{"compound": "MoPt", "space_group": "Pmma", "system": "+3.6% shear strain between [010] and [001]", "method": "HISS", "remark": "without LO-TO splitting", "highest zone-center phonon [cm-1]": 241}
{"compound": "Cu5Al3", "space_group": "Cmmm", "method": "HSE06", "density of states within about 0.2 eV of the Fermi level [states/eV per atom]": 0.133}
{"compound": "KAgTl2O2", "space_group": "Cm", "method": "DD-RSH-CAM", "calculated band gap [eV]": 1.35}
{"compound": "AgBiSnS4", "space_group": "Imma", "method": "r2SCAN", "lowest optical phonon at the zone centre (negative if imaginary) [cm⁻¹]": 39.92, "mean lattice thermal conductivity at 300 K [W/(m K)]": 1.359, "mean lattice thermal conductivity at 300 K with a single isotope of each element [W/(m K)]": 1.361}
{"compound": "RbGaGe", "space_group": "P63/mmc", "method": "r2SCAN0", "calculated band gap [eV]": 1.42}
{"compound": "ScKF4", "space_group": "P4/mmm", "method": "PBEsol", "elastic constant C33 [GPa]": 135.7, "elastic constant C44 [GPa]": 21.14, "Poisson's ratio (Hill average)": 0.293, "longitudinal speed of sound in a polycrystal [km/s]": 6.271, "transverse speed of sound in a polycrystal [km/s]": 3.392, "elastic Debye temperature [K]": 475.4}
{"compound": "CaAsS3", "space_group": "R-3", "method": "PET-OMAD-S+D3(BJ) (machine-learned potential)", "shear modulus (Hill average) [GPa]": 17.26, "Young's modulus (Hill average) [GPa]": 43.49, "elastic constant C11 [GPa]": 72.09, "elastic constant C12 [GPa]": 24.83, "elastic constant C13 [GPa]": 14.92, "elastic constant C33 [GPa]": 36.70}
{"compound": "In4AlPSb4", "space_group": "I-4m2", "method": "r2SCAN", "lattice constant a [Å]": 4.488, "lattice constant c [Å]": 31.73, "density [g/cm³]": 5.217, "mean distance to the nearest neighbour [Å]": 2.719}
{"compound": "RbKSe5", "space_group": "Cm", "method": "r2SCAN", "static dielectric constant": 28.4}
{"compound": "Sc2HfO5", "space_group": "Cmcm", "method": "HSEsol+SOC", "calculated smallest direct gap [eV]": 6.577}
{"compound": "hexagonal La2O3", "method": "PET-MAD-S 1.6+D3(BJ) (machine-learned potential)", "volume [Å³/atom]": 16.1, "expt.": "La2O3 (Ia-3): volume = 18.62 Å³/atom (diffraction)"}
{"compound": "Sr2CN2F2", "space_group": "P-3m1", "system": "uniaxial strain ε = -0.5% along [1-100]", "method": "optPBE-vdW", "volume [Å³/atom]": 17.2}
{"compound": "Ga3AlN3As", "space_group": "Cm", "method": "MACE-MPA-0 (machine-learned potential)", "lowest optical phonon at the zone centre (negative if imaginary) [cm⁻¹]": 88.63}
{"compound": "KLiMg2As2", "space_group": "P4mm", "method": "r2SCAN", "calculated band gap [eV]": 1.66}
{"compound": "Cd8SeTe7", "space_group": "P-42m", "method": "Stillinger-Weber (force field)", "elastic constant C44 [GPa]": 24.60, "Poisson's ratio (Hill average)": 0.294, "longitudinal speed of sound in a polycrystal [km/s]": 3.499, "transverse speed of sound in a polycrystal [km/s]": 1.890, "elastic Debye temperature [K]": 195.5}
{"compound": "phi-AgIn2", "space_group": "I4/mcm", "method": "SevenNet-l3i5 (machine-learned potential)", "lowest optical phonon at the zone centre (negative if imaginary) [cm⁻¹]": 29.38}
{"compound": "Ta2MoSe4Te2", "space_group": "P3m1", "system": "uniaxial strain ε = -2.4% along [11-20]", "method": "HISS", "density of states within about 0.2 eV of the Fermi level [states/eV per atom]": 0.529}
{"compound": "SrSi2", "space_group": "P-3m1", "method": "LDA", "volume [Å³/atom]": 22.2, "expt.": "SrSi2 (P4332): volume = 23.04 Å³/atom (diffraction)"}
{"compound": "Cu3VS2Te2", "space_group": "Cmm2", "method": "HSE06", "calculated smallest direct gap [eV]": 1.602}
{"compound": "Sr2ZnTeO6", "space_group": "C2/m", "method": "SevenNet-0 (machine-learned potential)", "bulk modulus [GPa]": 115}
{"compound": "Mg2Cd4S3Se3", "space_group": "P3m1", "method": "PBEsol+D3", "calculated band gap [eV]": 1.27}
{"compound": "NiCuAs", "space_group": "F-43m", "method": "r2SCAN", "density of states within about 0.2 eV of the Fermi level [states/eV per atom]": 0.539, "mean Fermi velocity [10⁵ m/s]": 6.935, "Drude plasma energy (mean over directions) [eV]": 7.052, "resistivity times mean free path, ρλ (mean over directions) [10⁻¹⁶ Ω m²]": 6.995}
{"compound": "LaPdAs", "space_group": "F-43m", "method": "PBEsol", "lowest optical phonon at the zone centre (negative if imaginary) [cm⁻¹]": 112.0, "birefringence (extraordinary less ordinary index)": 0.000}
{"compound": "RbInF2Cl2", "space_group": "P4/mmm", "method": "PET-MAD-S 1.6 (machine-learned potential)", "remark": "without LO-TO splitting", "highest zone-center phonon [cm-1]": 515}
{"compound": "Li2MnSnSe4", "space_group": "I-4", "system": "-1.5% equibiaxial strain in (001)", "method": "r2SCAN", "volume [Å³/atom]": 25.2}
{"compound": "InSbSe3", "space_group": "Cmc21", "system": "uniaxial strain ε = +3% along [100]", "method": "rVV10", "volume [Å³/atom]": 28.0}
{"compound": "HgZnSSe", "space_group": "P3m1", "system": "+2% equibiaxial strain in (0001)", "method": "PBEsol", "volume [Å³/atom]": 24.3}
{"compound": "V2MoSi2", "space_group": "P4/mbm", "method": "PBEsol", "shear modulus (Hill average) [GPa]": 118.3, "Young's modulus (Hill average) [GPa]": 299.6, "elastic constant C11 [GPa]": 385.9, "elastic constant C12 [GPa]": 168.0, "elastic constant C13 [GPa]": 140.8, "elastic constant C33 [GPa]": 283.0}
{"compound": "W2Nb2GeSi7", "space_group": "P4mm", "method": "HSE06", "density of states within about 0.4 eV of the Fermi level [states/eV per atom]": 0.200}
{"compound": "NaAgMgSiTe4", "space_group": "I-4", "method": "PET-OMat-S (machine-learned potential)", "remark": "without LO-TO splitting", "highest zone-center phonon [cm-1]": 336}
{"compound": "Rb4Pd2Se3S", "space_group": "Cm", "method": "PBEsol", "formation energy [eV/atom]": -0.90}
{"compound": "Al3NPAs", "space_group": "Imm2", "system": "-2% biaxial strain in the (001) plane", "method": "PBEsol0", "calculated smallest direct gap [eV]": 1.535}